## In$_{6}$PAs$_{5}$ (space group P2), substitutional tellurium impurity at the arsenic site (Te$_{\mathrm{As}}$) (site 3 of 3), 1 in every 10 substituted
PBEsol results
remark: doubtful: it includes the strain energy of another functional's geometry
substitution energy: 0.40 eV

## MgZn$_{2}$Se$_{3}$(11-20) slab (space group P3m1), 6.1 Å thick
LDA results
electron affinity (EA): 3.78 eV

## Pb$_{2}$SeTe(11-20) slab (space group R-3m), 4.4 Å thick
HSE06 results
electron affinity (EA): 3.22 eV

## RhAl$_{3}$(111) slab (space group Pm-3m), 6.7 Å thick
PBE results
E$_{vac}$ − E$_{F}$: 4.47 eV

## In$_{2}$Al$_{5}$Ga$_{3}$Sb$_{10}$ (space group Pm)
PET-OMat-S (machine-learned potential) results
incompressibility: 43 GPa

## yttrium hexaboride (YB$_{6}$) (space group Pm-3m), substitutional lutetium impurity at the yttrium site (Lu$_{\mathrm{Y}}$), 1 in every 8 substituted
PBEsol results
substitution energy: 0.83 eV

## HfTa$_{3}$C$_{4}$ (space group Pm-3m), substitutional oxygen impurity at the carbon site (O$_{\mathrm{C}}$) (next to 2 Hf and 4 Ta), 1 in every 16 substituted
PBE results
near-Fermi-level density of states (DOS, window half-width ≈ 0.4 eV): 0.313 states/eV per atom

## LiZn3 (space group P63/mmc), Cu substituting for Li, 1 in 6
r2SCAN results
remark: doubtful
substitution energy: 0.38 eV

## MgSiO3 (space group R3c)
PBE results
atomic volume: 8.7 A^3/atom
experimental value: MgSiO3 (Pbca): volume = 10.39 Å³/atom (diffraction)

## HfZrGe$_{2}$S$_{2}$ (space group P4mm)
WC results
near-Fermi-level density of states (DOS, window half-width ≈ 0.4 eV): 0.193 states/eV per atom

## TiMo$_{2}$Si$_{6}$(001) slab (space group C222), 6.5 Å thick
PBEsol results
E$_{surf}$: 2.34 J/m²

## Co3NiSiGe (space group Pm)
SCAN results
near-Fermi-level density of states (DOS, window half-width ≈ 0.4 eV): 0.513 states/eV per atom
spin polarization P close to the Fermi level: -21.31 %
max. atomic spin moment m$_{s}$: 1.209 Bohr magnetons

## AlB$_{5}$N$_{6}$ (space group R3), substitutional oxygen impurity at the nitrogen site (O$_{\mathrm{N}}$) (site 1 of 4), 1 in every 24 substituted
PBEsol results
total spin magnetic moment of the cell: 0.999 Bohr magnetons
max. atomic spin moment m$_{s}$: 0.316 Bohr magnetons

## monoclinic gallium oxide(100) slab, 6.0 Å thick
revPBE results
theoretical band gap: 2.35 eV
experimental value: bulk Ga2O3 (β, C2/m): optical gap = 4.7 eV (single crystal, (100) face, UV transmission)

## NaPt2Se3 (space group P63mc), Br substituting for Se (site 2 of 2), 1 in 12
PET-OMat-S (machine-learned potential) results
substitution energy: 0.56 eV

## AgAl(11-20) slab (space group R-3m), 4.4 Å thick
PBEsol results
near-Fermi-level density of states (DOS, window half-width ≈ 0.2 eV): 0.678 states/eV per atom

## In$_{4}$O$_{3}$Te$_{3}$(010) slab (space group Cm), 6.3 Å thick
PBEsol results
average distance from each atom to its closest neighbor: 2.293 Å
film thickness measured between the outermost atomic centers: 5.885 Å
shortest nearest-neighbor distance: 2.001 Å

## MoSeTe (space group P-3m1), two-dimensional structure, 3L
PBEsol results
theoretical direct gap E$_{g}$,dir: 1.259 eV

## Mg4AlSb (space group R-3m), (11-20) surface, 9.4 Å film
PET-MAD-S 1.6 (machine-learned potential) results
E$_{surf}$: 0.70 J/m²

## WMoSi$_{4}$ (space group P4/mmm), neutral vacancy on the molybdenum sublattice (V$_{\mathrm{Mo}}$), supercell size: 24 atoms
PBE results
near-Fermi-level density of states (DOS, window half-width ≈ 0.4 eV): 0.187 states/eV per atom

## Li$_{2}$TaNbO$_{6}$ (space group R3)
PBE0 results
theoretical maximum gap around the Fermi energy: 5.681 eV
theoretical E$_{gap}$ (HOMO-LUMO): 5.681 eV

## BaSrZrO4 (space group Cmcm)
PBEsol results
remark: doubtful: the cell and its end members may not have kept one structure
energy of mixing ΔE$_{mix}$ (reference states: Sr$_{2}$ZrO$_{4}$ and Ba$_{2}$ZrO$_{4}$, both in space group I4/mmm): 9.143 meV per atom

## FeB-type TiSi (space group Pnma), neutral Ti vacancy, 32-atom cell, Si-rich
PBEsol results
ΔE$_{f}$: 1.77 eV

## LaPd2Zn (space group P63/mmc), (10-10) surface, 11.4 Å film
MACE-MPA-0 (machine-learned potential) results
E$_{surf}$: 1.24 J/m²

## CdHgZnTe$_{3}$(100) slab (space group Imm2), 9.0 Å thick
LDA results
electron affinity (EA): 4.09 eV

## cadmium telluride (CdTe), (110) surface, 11.7 Å thick
PBE0@PBE results
theoretical direct gap E$_{g}$,dir: 2.572 eV
experimental value: bulk CdTe (β, F-43m): band gap = 1.44 eV (300 K)

## B$_{2}$NAs(010) slab (space group C2/m), 5.3 Å thick
PBE results
average distance from each atom to its closest neighbor: 1.574 Å
film thickness measured between the outermost atomic centers: 4.559 Å
shortest nearest-neighbor distance: 1.358 Å

## GeCSi10 (space group Cm)
PBE results
crystallographic density D$_{x}$: 2.704 g/cm³
average distance from each atom to its closest neighbor: 2.178 Å
unit cell dimension a: 6.484 Å
unit-cell parameter b: 11.26 Å
length of lattice vector c: 6.510 Å
lattice angle β of the conventional cell: 109.1 °

## MgCdSn$_{2}$O$_{6}$ (space group R3), neutral magnesium on the cadmium site (Mg$_{\mathrm{Cd}}$), 40-atom supercell, referenced to the pure elements
MACE-MPA-0 (machine-learned potential) results
ΔE$_{f}$: -3.05 eV

## bismuth indate (BiInO$_{3}$) (space group R32), neutral hydrogen interstitial (H$_{\mathrm{i}}$), 30-atom supercell, referenced to the pure elements
PBE results
remark: doubtful: it includes the strain energy of another functional's geometry
ΔE$_{f}$: 1.44 eV

## Ga$_{2}$AlAsSb$_{2}$(100) slab (space group Imm2), 6.4 Å thick
r2SCAN results
E$_{surf}$: 0.67 J/m²

## Ga$_{3}$As$_{2}$Sb(010) slab (space group Imm2), 18.8 Å thick
AM05 results
electron affinity (EA): 4.06 eV